ordered AlTe₀.₅Se₀.₅ in R3m by optB88-vdW -> atomic volume 29.3 Å3/atom
TiSiC₂ in P3m1, ε_biax = +0.8% in the (112̄0) plane by PBEsol -> atomic volume 11.6 Å3/atom
rutile vanadium(IV) oxide in P4₂/mnm, uniaxial strain ∥ [100]: -1% by PBEsol -> atomic volume 9.6 Å3/atom; vs experiment: unstrained VO2 (P42/mnm): volume 9.77 Å³/atom (diffraction)
ordered Sn₀.₂₅Ge₀.₇₅O₂ in C2/m by PBE -> atomic volume 10.4 Å3/atom